DFT results

Formula & Space group & System & Functional & Remark & Maximum spin magnetic moment on a single atom [Bohr magnetons] & measured \\
\hline
pseudobrookite-type MgTi2O5 & - & substitutional Ir impurity at the Mg site, 1 in 6 & MS-B86bl & - & 0.108 & - \\
Mg2MnGaN4(110) slab & #31 & 8.5 Å film & MS1 & - & 1.704 & - \\
Fr2MgH4 & #139 & neutral H self-interstitial, 35-atom cell & r²SCAN & doubtful: differences from other cells or methods may come from unequal k-meshes, smearings or other settings & 0.744 & - \\
Cr2CoGaO6 & R3 & - & RS-DDH & - & 2.852 & - \\
monoclinic AlNbO4 & #12 & substitutional Ir impurity at the Nb site, 16.7% Ir & PBEsol & doubtful: differences from other cells or methods may come from unequal k-meshes, smearings or other settings & 0.767 & - \\
ordered ZnSe0.75Te0.25 & #25 & substitutional Bi impurity at the Te site, 1 in 4 & MVS & - & 0.327 & - \\
CoVO4(100) slab & #63 & 8.1 Å film & r²SCAN & doubtful & 0.584 & - \\
perovskite SrFeO3 & - & - & r²SCAN+rVV10 & - & 3.272 & ordered moment = 2.7 μB (cubic perovskite, for Fe, spiral order, near-stoichiometric oxygen) \\
CaCuW2O8 & #2 & - & r²SCAN+D3(BJ) & - & 0.682 & - \\
Cs2VF6 & #225 & - & PBEsol & - & 0.825 & - \\
Ga3AlSe2S2 & P3m1 & neutral Al vacancy, 32-atom cell & r²SCAN+D4 & - & 0.071 & - \\
zircon-type GdVO4(100) slab & - & 3.6 Å film & HSE12s & - & 6.950 & - \\
CeRh2Ge2 & I4/mmm & (100) surface, 4.1 Å film & LDA+SOC & doubtful & 0.224 & - \\
Ti2V2GaS8(110) slab & #44 & 9.7 Å film & HSE06 & - & 2.132 & - \\
SrVO3 & #11 & - & MGGAC & - & 1.013 & - \\
BaMnP2Se8 & #147 & - & HSE06 & - & 3.807 & - \\
Mg2CuTeO6 & P1 & neutral Mg vacancy (6-fold site), 30-atom cell & TASK & - & 0.843 & - \\
α-Cu2As2O7 & - & - & r²SCAN & not the ground state & 0.729 & - \\
InGa2Te3 & - & neutral Ga-on-Te antisite defect (site 6 of 6) in a sheet, 36-atom cell & r²SCAN & - & 0.170 & - \\
alpha-NiMoO4 & - & - & LDA & - & 1.444 & ordered moment = 1.45 μB (for Ni, 1.5 K, neutron powder diffraction) \\
YBiV2O8 & #119 & substitutional H impurity at the O site (site 2 of 2), 4.17% H & HSE06 & doubtful: differences from other cells or methods may come from unequal k-meshes, smearings or other settings & 0.730 & - \\
MnNbO4(100) slab & #119 & 5.8 Å film & PBEsol & doubtful & 3.885 & - \\
Rb3NiO2 & - & film with its surfaces parallel to the (100) planes, about 9 Å thick, with Cs for the outermost Rb & r²SCAN & - & 0.868 & - \\
MnC2O6 & #148 & nanosheet, 1 layer & HISS & - & 2.845 & - \\